1. WS2 (P63/mmc, No. 194): GFN1-xTB (tight binding) hole effective mass (harmonic mean over directions) 0.640 mₑ [experiment: WS2 (single layer, P63/mmc): hole mass 0.39 m_e (monolayer, film, 300 K, parabolic fit of ARPES bands)]